Al5NPAs3 (Cm) | DFT-r2SCAN | mean atomic volume 19 Å3/atom
W-Cr compound W3Cr5 (P4/mmm) | DFT-HSE06 (remark: without LO-TO splitting) | ω_max(Γ) 374 1/cm
Ti3Zn6SiGe2 (C2/m) | BEEF-vdW | mean atomic volume 15 Å3/atom
chromium gallium sulfide (CrGa2S4) (P-3m1), (0001)-plane biaxial strain: -1.5% | PBEsol+DMFT | highest long-lived on-site d-electron moment in the paramagnetic (PM) phase 3.828 μ_B | maximum equal-time d-shell moment 3.960 μ_B
ScBi2SbS6 (P1), +1.2% [001] uniaxial strain | SCAN | theoretical band-gap energy 1.9 eV
cesium ytterbium chloride (Cs2YbCl4) (I4/mmm), under an applied pressure of 1.5 GPa | DFT-HSE06 | lowest zone-centre optic mode frequency (negative when imaginary) 39.09 1/cm
Mo2RuNi (Pmm2) | DFT-r2SCAN | density ρ 10.58 g/cc | average nearest-neighbor distance 2.647 angstrom | lattice parameter along the a axis 2.734 angstrom | lattice constant b 4.311 angstrom | length of lattice vector c 4.684 angstrom | average nearest-neighbor distance at the 12-coordinate Ru site 2.696 angstrom
β-CdP2 (P43212) | DFT-PBEsol | lowest zone-centre optic mode frequency (negative when imaginary) 38.85 1/cm | ⟨ε∞⟩ 10.20 | mean long-wavelength refractive index 3.193; vs experimental value: refractive index = 3.281 (single crystal, at 632.8 nm, along c, 293 K); CdP2 (tetragonal): electronic permittivity = 8.1 (single crystal, in the basal plane, 300 K, infrared reflectivity oscillator fit)
Bi3SbO2S4 (Cm) | r2SCAN+D3(BJ)-ATM (remark: doubtful: it includes the strain energy of another functional's geometry) | formation enthalpy -0.7 eV atom⁻¹
Ag5Cu (P-3m1) | DFT-r2SCAN | c-axis resistivity–mean free path product 8.857 10⁻¹⁶ Ω m²
TiMoNi (Fmmm) | SevenNet-l3i5 (machine-learned potential) (remark: doubtful: it relaxed to a cell whose proportions differ from the given one's by over 8%) | bulk modulus B0 183 GPa
barium hafnium zirconium oxide (Ba2HfZrO6) (Fm-3m), under an applied pressure of 5 GPa | LAK | theoretical band-gap energy 4.2 eV